Calculated properties

tetragonal Ga5 N4 P1 [No. 119] by r²SCAN => calculated density 5.597 g/cm³, average nearest-neighbor distance 2.010 Å, lattice constant a 3.335 Å, c-axis lattice parameter 23.25 Å, mean distance between the Ga site and its first-shell neighbors 1.984 Å
triclinic C₁₈H₄F₄N₄S₄ [No. 2], pressurized to 3 GPa by r²SCAN+rVV10 => hole effective mass (harmonic mean over directions) 1.252 m_e
tetragonal Ga1 Ni1 Zr4 [No. 124], pressurized to 6 GPa by PBEsol => cell volume per atom 18 A^3/atom
SnGe3Te4 [Pmmm] by PBEsol => cell volume per atom 27 A^3/atom
hcp Ar by vdW-DF3-opt2 => hole effective mass (harmonic mean over directions) 2.682 m_e, G_VRH 2.22 GPa, polycrystalline Young's modulus (Hill) 5.63 GPa, elastic constant C11 7.27 GPa, elastic constant C12 3.08 GPa; vs experimental value: Ar (solid, Fm-3m): shear modulus = 1 GPa (76.8 K, Hill average of single-crystal elastic constants), Young's modulus = 3.5 GPa (0 K)
tetragonal Cu1 O1 [No. 131], biaxially strained by +0.75% in the (110) plane by r²SCAN => cell volume per atom 11 A^3/atom; vs experimental value: unstrained Cu1 O1 (C2/c): volume = 10.13 Å³/atom (diffraction)
monoclinic As1 Sb2 Te1 [No. 10], P2/m configuration, 67% heteroatomic pairs by HSE06 (remark: doubtful: it includes the strain energy of another functional's geometry) => energy difference ΔE with respect to the R3̄m ordered configuration 60.28 meV/atom
monoclinic C₅H₅NO₃S [No. 14], pressurized to 6 GPa by rVV10 => cell volume per atom 8 A^3/atom; vs experimental value: C5H5NO3S (P21/c) at ambient pressure: volume = 10.26 Å³/atom (298 K, diffraction)